Calculated properties

At the PET-MAD-S 1.6 (machine-learned potential) level, Ge₆NbW₂ (C222, No. 21) shows an enthalpy of formation of 0.00 eV/atom.
According to GGA-PBEsol, Ru (Fm-3m) has a D(E_F) of 1.067 states/eV per atom and an avg. Fermi velocity v_F of 6.817 10⁵ m/s.
According to GGA-PBE, C14 Fe₂Sc (P6₃/mmc, No. 194) has a magnetic moment of 0.88 μB/atom. In experiments on Fe2Sc (P63/mmc), the net moment is 0.967 μB/atom (at 4.2 K, by magnetometry).
According to GGA-PBEsol, ordered Mg₀.₅Zn₀.₅O (P3m1, No. 156) (biaxially strained by -2.4% in the (0001) plane) has a lattice strain Δd/d_0 of the (0001) planes of 1.794 %.
At the GGA-PBEsol level, ordered In₀.₅Ga₀.₅P (Cm, No. 8) (+0.75% strain applied along the [100] axis) shows a m_h* (harmonic average over directions) of 0.169 mₑ.
According to GGA-PBE, Co₂Pd (Immm, No. 71) (biaxially strained by +1.5% in the (001) plane) has a magnetic moment of 1.28 μB/atom.
At the GGA-PBE level, pyrochlore-type lanthanum zirconium oxide (+4.5% strain applied along the [001] axis) shows an average electron effective mass of 0.90 mₑ.
According to DFT-LDA, HfZrMo4N6 (C2/m) has a calculated E_gap of 0.00 eV.